First-principles data

compound; symmetry; case; functional; remark; result; experimental value
Zr2CdAl; P4/mmm; at the lattice parameters of Zr2ZnAl; r2SCAN; -; "single-crystal elastic constant C13 126.5 GPa; single-crystal elastic constant C33 188.9 GPa; single-crystal elastic constant C44 107.5 GPa; isotropic Poisson ratio (VRH) 0.338"; -
stannite Cu2ZnSiTe4; -; (001) in-plane biaxial strain of +2.4%; SevenNet-l3i5 (machine-learned potential); -; V/N 27.6 A^3/atom; -
HfZrPtS6; P3m1; -; vdW-DF3-opt2; -; harmonic average of the effective mass of holes over crystal directions 0.837 m0; -
LaFeAl2O6; P4/mmm; -; r2SCAN; not the ground state; V/N 10.1 A^3/atom; -
MgLa2NiIn; P4/mmm; +4.5% shear strain between [110] and [001]; HSE12s; -; "electronic density of states near the Fermi level (within about 0.2 eV) 0.638 states/eV per atom; E_strained − E_unstrained 4.464 meV/atom; shearing stress (τ) 1.102 GPa"; -
C7H8N4S; P21; (001) in-plane biaxial strain of -2%; HSE06+D3; -; theoretical band gap Eg 3.65 eV; -
CuNiO2; I4122; -; MS-B86bl; -; electronic density of states near the Fermi level (within about 0.2 eV) 0.624 states/eV per atom; -
MnZn12; Im-3; -; PBEsol+SOC; -; "electronic density of states near the Fermi level (within about 0.4 eV) 0.418 states/eV per atom; largest local magnetic moment (spin contribution) 2.772 μ_B; magnitude of the largest atomic orbital magnetic moment 0.014 μ_B"; -
Cd5Zn3S7Te; Cm; -; r2SCAN; -; E_f -0.79 eV atom⁻¹; -
C8H6S2; P21/c; -; r2SCAN+D3(BJ); -; V/N 11.4 A^3/atom; volume = 11.96 Å³/atom (173 K, diffraction)
CsRb3P2Br10; Pmm2; -; PBEsol; doubtful; conduction-band effective mass 0.63 m0; -
C16H8Br2P2O2; P21/c; -; LDA; doubtful: it includes the strain energy of another functional's geometry; E_f -0.06 eV atom⁻¹; -
Ca3CoO; Pm-3m; ferromagnetic alignment; r2SCAN; -; theoretical band gap Eg 0.00 eV; -
Pd6AuCu2Sn3; Pmmm; (010) in-plane biaxial strain of -0.75%; PBEsol; -; wavenumber of the lowest-lying optical phonon at the Brillouin zone centre (negative if imaginary) 58.44 1/cm; -
Ti2Mn2Co2AlGe; P-4m2; -; r2SCAN; "doubtful; without LO-TO splitting"; highest optical phonon frequency at Γ 342 1/cm; -
MgCdZn2O4; R3m; -; PBEsol; -; theoretical Eg (direct) 0.417 eV; -